{"compound": "Nb2NiBi", "space_group": "No. 11", "method": "SG4", "calculated VBM–CBM gap [eV]": 0.00}
{"compound": "Y3In5", "space_group": "No. 65", "method": "r2SCAN meta-GGA", "electronic density of states near the Fermi level (within about 0.2 eV) [states/eV per atom]": 0.459, "G_VRH [GPa]": 33.18, "Young's modulus E in the Hill approximation [GPa]": 84.16, "ν (Hill average)": 0.268, "longitudinal sound velocity vl (polycrystalline) [km/s]": 3.923, "polycrystalline transverse sound velocity [km/s]": 2.208}
{"compound": "TaV2Mo2Si10", "space_group": "No. 139", "method": "r2SCAN meta-GGA", "ΔEf [eV per atom]": -0.41}
{"compound": "Ta2PdSb3", "space_group": "No. 115", "system": "constrained to the Hf2PdSb3 lattice", "method": "r2SCAN-L", "electronic density of states near the Fermi level (within about 0.2 eV) [states/eV per atom]": 0.744}
{"compound": "TaW3Mo4Ru4Pt4", "space_group": "No. 71", "system": "-3% (001) biaxial strain", "method": "DFT (PBEsol)", "volume per atom [Å³ per atom]": 14.3}
{"compound": "β-As2Te3", "space_group": "R-3m", "system": "+1.5% biaxial strain in the (0001) plane", "method": "r2SCAN+D3(BJ)", "volume per atom [Å³ per atom]": 28.3, "measured": "unstrained As2Te3 (C2/m): volume 28.25 Å³/atom (diffraction)"}
{"compound": "LiNO3", "space_group": "R-3c", "method": "GW (G0W0@PBE)", "calculated minimum direct band gap [eV]": 7.182}
{"compound": "Sc4In3N7", "space_group": "No. 139", "system": "I4/mmm configuration, 38% heteroatomic pairs", "method": "TPSS", "remark": "doubtful: it includes the strain energy of another functional's geometry", "ΔE relative to the I4mm configuration [meV atom⁻¹]": -2.570}
{"compound": "ordered W0.25Mo0.75Se2", "space_group": "No. 187", "system": "-2% (0001) biaxial strain", "method": "r2SCAN+D3(BJ)", "volume per atom [Å³ per atom]": 19.9}
{"compound": "Ta5WMn4", "space_group": "P4/mmm", "method": "DFT (PBEsol)", "electronic density of states near the Fermi level (within about 0.2 eV) [states/eV per atom]": 0.510}
{"compound": "VW3O8", "space_group": "No. 71", "system": "uniaxial strain ε = -2.4% along [001]", "method": "r2SCAN meta-GGA", "electronic density of states near the Fermi level (within about 0.4 eV) [states/eV per atom]": 0.320, "spin polarization near the Fermi level [%]": -19.43, "max. atomic spin moment ms [μB]": 1.804, "elastic strain energy [meV atom⁻¹]": 11.12, "uniaxial stress (tension positive) [GPa]": -13.32}
{"compound": "Mg3ZnV2O8", "space_group": "R-3m", "system": "+2.4% uniaxial strain along [0001]", "method": "r2SCAN meta-GGA", "max. atomic spin moment ms [μB]": 1.038, "elastic strain energy [meV atom⁻¹]": 4.245, "uniaxial stress (tension positive) [GPa]": 5.690}
{"compound": "KOsOBr4", "space_group": "C2/m", "system": "-2.4% uniaxial strain along [001]", "method": "rev-vdW-DF2", "electronic density of states near the Fermi level (within about 0.2 eV) [states/eV per atom]": 0.926}
{"compound": "MnFe2Al4", "space_group": "No. 166", "system": "at 15 gigapascals", "method": "DFT (PBEsol)", "remark": "doubtful", "magnetic moment [Bohr magnetons per atom]": 0.00}
{"compound": "BaPtCdGa2", "space_group": "No. 119", "system": "constrained to the BaPtZnGa2 lattice", "method": "r2SCAN+rVV10", "electronic density of states near the Fermi level (within about 0.2 eV) [states/eV per atom]": 0.629}
{"compound": "VTi5Al2", "space_group": "No. 166", "method": "MACE-MPA-0 (machine-learned potential)", "stiffness matrix element C44 [GPa]": 36.47, "ν (Hill average)": 0.351, "longitudinal sound velocity vl (polycrystalline) [km/s]": 6.319, "polycrystalline transverse sound velocity [km/s]": 3.030, "Debye temperature from elastic wave velocities [K]": 404.9}
{"compound": "ZrPt5Ag2", "space_group": "No. 139", "method": "r2SCAN meta-GGA", "volume per atom [Å³ per atom]": 16.3}
{"compound": "orthorhombic ZnGeN2", "space_group": "Pna21", "method": "r2SCAN meta-GGA", "electron band mass [m_e]": 0.19}
{"compound": "BaNiGe2", "space_group": "No. 63", "system": "constrained to the BaNiSn2 lattice", "method": "vdW-DF3-opt2", "electronic density of states near the Fermi level (within about 0.2 eV) [states/eV per atom]": 0.750}
{"compound": "Fr2NiH4", "space_group": "I4/mmm", "system": "at 1.5 GPa", "method": "HSE06 hybrid DFT", "calculated minimum direct band gap [eV]": 2.774, "median optical excitation energy [eV]": 9.348}
{"compound": "Sr2AlBiO6", "space_group": "No. 87", "method": "r2SCAN meta-GGA", "electron band mass [m_e]": 0.38}
{"compound": "PbGeAs2", "space_group": "I-42d", "method": "DFT (PBEsol)", "volume per atom [Å³ per atom]": 25.3}
{"compound": "La4PtSeS2", "space_group": "No. 74", "system": "Imma configuration, 46% heteroatomic pairs", "method": "HISS+SOC", "remark": "doubtful: it includes the strain energy of another functional's geometry", "ΔE relative to the P2/m configuration [meV atom⁻¹]": 0.534}
{"compound": "TaMoW6", "space_group": "No. 65", "method": "DFT (PBEsol)", "ΔEf [eV per atom]": -0.06}